V2Ta3 in R-3m, on the lattice of V2Mo3 by DFT (r2SCAN) → electronic DOS in a window of about ±0.2 eV centered on the Fermi energy 1.233 states/eV per atom, unscreened plasma energy averaged over polarisation directions 6.362 eV, ω<sub>p</sub> (basal plane) 6.257 eV, intraband plasma frequency ω<sub>p</sub> (E ∥ c) 6.565 eV, (ρλ)_avg over directions 5.792 10⁻¹⁶ Ω m², basal-plane resistivity scaling figure of merit (ρ<sub>0λ</sub>) 6.041 10⁻¹⁶ Ω m²
BaAuZn2Sn in I4mm by MGGAC → electronic DOS in a window of about ±0.2 eV centered on the Fermi energy 0.370 states/eV per atom
ordered W<sub>0.6</sub>Mo<sub>0.4</sub>C in P-6m2, No. 187 by hybrid DFT (HSE06) → electronic DOS in a window of about ±0.2 eV centered on the Fermi energy 0.116 states/eV per atom
zinc-blende CuO by DFT-PBEsol → electronic DOS in a window of about ±0.2 eV centered on the Fermi energy 1.163 states/eV per atom, average v<sub>F</sub> 2.847 10⁵ m/s, G<sub>VRH</sub> 17.05 GPa, Young's modulus (Voigt–Reuss–Hill average) 49.41 GPa, single-crystal elastic constant C11 169.6 GPa, single-crystal elastic constant C12 157.1 GPa [measured: CuO (C2/c): shear modulus 47 GPa (polycrystal, measured elastic data extrapolated to full density), Young's modulus 125 GPa (polycrystal, measured elastic data extrapolated to full density)]
BaPt4Cd in F-43m, +2% biaxial strain in the (001) plane by DFT (LDA) → electronic DOS in a window of about ±0.2 eV centered on the Fermi energy 0.721 states/eV per atom, strain energy E<sub>s</sub> 8.617 meV per atom, average in-plane stress (tensile positive) 3.520 GPa
SrMgPdZn in R3m, No. 160 by BEEF-vdW → electronic DOS in a window of about ±0.2 eV centered on the Fermi energy 0.528 states/eV per atom, average v<sub>F</sub> 6.246 10⁵ m/s
Ba<sub>2</sub>CuO<sub>2</sub>F<sub>2</sub> in I4/mmm, No. 139 by r²SCAN+D3(BJ) → electronic DOS in a window of about ±0.2 eV centered on the Fermi energy 0.105 states/eV per atom
W<sub>3</sub>Ru in Immm, No. 71, in the V<sub>3</sub>Ru lattice by DFT (r2SCAN) → electronic DOS in a window of about ±0.2 eV centered on the Fermi energy 0.658 states/eV per atom, average v<sub>F</sub> 5.550 10⁵ m/s